First-principles data

Formula & Symmetry & System & Theory & Remark & Result & measured \\
\hline
B₆PBi₃Sb₂ & P3m1, No. 156 & - & DFT-HSE06 & - & calculated smallest direct gap 0.462 eV & - \\
β-chromium phosphate & - & ferromagnetically ordered & DFT-PBEsol & - & volume 10.2 Å³/atom & CrPO4 (Imma): volume = 11.74 Å³/atom (diffraction) \\
zinc indium tin antimonide (ZnIn₂SnSb₄) & Pmm2, No. 25 & - & BLYP & - & calculated band gap 0.00 eV & - \\
Lu2Ge2O5 & P-3m1 & - & SG4 & doubtful & mean electronic relative permittivity 7.324; long-wavelength refractive index (mean over directions) 2.706 & - \\